Simulation summary

Q: What does optB88-vdW give for a neutral La interstitial in LaTa3O9 (space group Pnma) (52-atom cell)?
A: The theoretical widest gap near the Fermi level is 2.574 eV and the theoretical gap between filled and empty levels is 0.000 eV.
Experimentally, undoped LaTa3O9 (perovskite) has a band gap of 3.87 eV.

Task: estimate the DD-RSH-CAM result for Si_S (site 4 of 5) in zinc sulfide (ZnS) (space group Cm) (substituted fraction x = 1/20) (remark: doubtful).
Answer: theoretical widest gap near the Fermi level 1.464 eV, net spin moment of the cell 0.500 μB and largest spin moment on one atom 0.119 μB
Experiment gives undoped ZnS (β, zincblende, F-43m) a band gap of 3.84 eV.

Q: What does GGA-PBEsol give for Cd_Li in layered LiO2Rh (substituted fraction x = 1/13) (remark: doubtful: the moment doesn't fit the electron count, so bands are partly filled on this k-mesh)?
A: The theoretical widest gap near the Fermi level is 0.962 eV and the theoretical gap between filled and empty levels is 0.000 eV.

Q: What does WC give for Ti_Y in yttrium scandium oxide (YScO4) (space group Cm) (Ti doping level: 25%) (remark: doubtful)?
A: The theoretical widest gap near the Fermi level is 0.856 eV.

Q: What does EV93 give for Co_Be in beryllium telluride (BeTe) (space group F-43m) (substituted fraction x = 1/16) (remark: doubtful)?
A: The theoretical widest gap near the Fermi level is 1.325 eV.
In experiments on undoped BeTe (zincblende, F-43m), the band gap is 2.7 eV.

Q: What does HSE06@PBE give for In2Ga3N5 (space group Cm)?
A: The theoretical widest gap near the Fermi level is 1.188 eV and the theoretical gap between filled and empty levels is 1.188 eV.
Experiment gives In2Ga3N5 (alloy, P63mc) a band gap of 2.05 eV (film, optical transmission).

Q: What does evGW0@PBEsol give for silver zinc indium sulfide (AgZn2InS4) (space group I-42m)?
A: The theoretical widest gap near the Fermi level is 1.862 eV and the theoretical gap between filled and empty levels is 1.862 eV.
In experiments on Ag0.5In0.5ZnS2 (alloy), the optical gap is 1.95 eV (solid solution of ZnS and AgInS2).

Q: What does HSE06+D3(BJ) give for Cl_S (site 5 of 6) in tungsten molybdenum sulfide (W2MoS6) (space group P1) (substituted fraction x = 1/24) (remark: doubtful)?
A: The theoretical widest gap near the Fermi level is 0.855 eV.

Task: estimate the HSE06 result for NaGa11S18 (space group P1).
Answer: theoretical widest gap near the Fermi level 2.798 eV and theoretical gap between filled and empty levels 2.798 eV

Task: estimate the r2SCAN0 result for AlB2N3 (space group P63mc).
Answer: theoretical widest gap near the Fermi level 6.406 eV and theoretical gap between filled and empty levels 6.406 eV

Q: What does HSE06 give for calcium indium lead chloride (CaIn2PbCl6) (space group R3)?
A: The theoretical widest gap near the Fermi level is 4.232 eV and the theoretical gap between filled and empty levels is 4.232 eV.

Q: What does SG4 give for an ultrathin sheet of Pt3S5Te?
A: The theoretical widest gap near the Fermi level is 1.212 eV and the theoretical gap between filled and empty levels is 1.212 eV.

Q: What does r²SCAN give for V_Cd^0 (site 2 of 5) in Cd5S4Se2Zn (space group Cm) (24-atom supercell) (remark: doubtful: the moment doesn't fit the electron count, so bands are partly filled on this k-mesh)?
A: The theoretical widest gap near the Fermi level is 1.213 eV and the theoretical gap between filled and empty levels is 0.000 eV.

Q: What does HSE06+D3(BJ) give for V_Se^0 (site 4 of 4) in ordered Ga0.75Al0.25Se (space group P63mc) (48-atom supercell)?
A: The theoretical widest gap near the Fermi level is 0.995 eV and the theoretical gap between filled and empty levels is 0.995 eV.

Q: What does LDA give for a neutral Se vacancy in CuHg2GaSe4 (space group I-42m) (32-atom cell)?
A: The theoretical widest gap near the Fermi level is 0.346 eV and the theoretical gap between filled and empty levels is 0.346 eV.

Q: What does HSE06 give for a neutral Li interstitial in Al6N2P3As (space group Cm) (36-atom cell)?
A: The theoretical widest gap near the Fermi level is 1.173 eV and the theoretical gap between filled and empty levels is 0.000 eV.

Q: What does r2SCAN+rVV10 give for Se_Te in Ga2S2Te (space group I41md) (substituted fraction x = 1/6)?
A: The theoretical widest gap near the Fermi level is 2.395 eV and the theoretical gap between filled and empty levels is 2.395 eV.

Q: What does GGA-PBEsol give for C_Se in wurtzite MgSe (space group P63mc) (substituted fraction x = 1/24)?
A: The theoretical widest gap near the Fermi level is 1.644 eV.
Experiment gives undoped MgSe (zinc blende, F-43m) a band gap of 4.05 eV (300 K).

Q: What does r2SCAN+D4 give for I_Br in francium lutetium silver bromide (Fr2LuAgBr6) (space group I4/mmm) (substituted fraction x = 1/18)?
A: The theoretical widest gap near the Fermi level is 3.435 eV and the theoretical gap between filled and empty levels is 3.435 eV.

Q: What does RS-DDH give for Ga5AlNP5 (space group Pm)?
A: The theoretical widest gap near the Fermi level is 0.956 eV and the theoretical gap between filled and empty levels is 0.956 eV.

Q: What does SCAN+rVV10 give for GeHfO4 (space group C2/c)?
A: The theoretical widest gap near the Fermi level is 4.833 eV and the theoretical gap between filled and empty levels is 4.833 eV.

Task: estimate the HSE06 result for titanium manganese iridium germanide (TiMnIrGe) (space group F-43m).
Answer: theoretical widest gap near the Fermi level 1.255 eV and theoretical gap between filled and empty levels 1.255 eV

Task: estimate the HSE06 result for a neutral Al vacancy (site 4 of 5) in GaAl5N6 (space group Amm2) (48-atom cell) (remark: doubtful: the cell isn't fully relaxed).
Answer: theoretical widest gap near the Fermi level 3.659 eV and theoretical gap between filled and empty levels 0.000 eV

Q: What does TPSS give for calcium palladium oxide (CaPdO3) (space group P6322)?
A: The theoretical widest gap near the Fermi level is 1.827 eV and the theoretical gap between filled and empty levels is 1.827 eV.

Q: What does r²SCAN give for CaF6Si (space group R-3)?
A: The theoretical widest gap near the Fermi level is 8.735 eV and the theoretical gap between filled and empty levels is 8.735 eV.

Task: estimate the DD-RSH-CAM result for S_Te (3-fold site) in AgITe3 (space group Pmna) (substituted fraction x = 1/24).
Answer: theoretical widest gap near the Fermi level 1.866 eV and theoretical gap between filled and empty levels 1.866 eV

Task: estimate the N12 result for La4N2Se3 (space group C2/c).
Answer: theoretical widest gap near the Fermi level 1.699 eV and theoretical gap between filled and empty levels 1.699 eV

Q: What does rVV10 give for Te_Se in S4Se2Zr3 (space group P-3m1) (substituted fraction x = 1/14)?
A: The theoretical widest gap near the Fermi level is 0.378 eV and the theoretical gap between filled and empty levels is 0.378 eV.

Task: estimate the HISS result for Ni_Al in calcium titanate-type Al2MgO4 (substituted fraction x = 1/20).
Answer: theoretical widest gap near the Fermi level 3.528 eV, theoretical gap between filled and empty levels 3.528 eV, net spin moment of the cell 1 μB and largest spin moment on one atom 0.884 μB

Task: estimate the r²SCAN result for Bi_Te in HK3Te (space group Pm-3m) (substituted fraction x = 1/8).
Answer: theoretical widest gap near the Fermi level 2.546 eV and theoretical gap between filled and empty levels 0.000 eV

Task: estimate the DD-PBE0 result for Cl_Br (3-fold site) in Br6PoRb2 (space group I4/m) (substituted fraction x = 1/24).
Answer: theoretical widest gap near the Fermi level 4.663 eV and theoretical gap between filled and empty levels 4.663 eV

Task: estimate the GW (G₀W₀@r2SCAN) result for α-cristobalite-type BeF2.
Answer: theoretical widest gap near the Fermi level 13.21 eV and theoretical gap between filled and empty levels 13.21 eV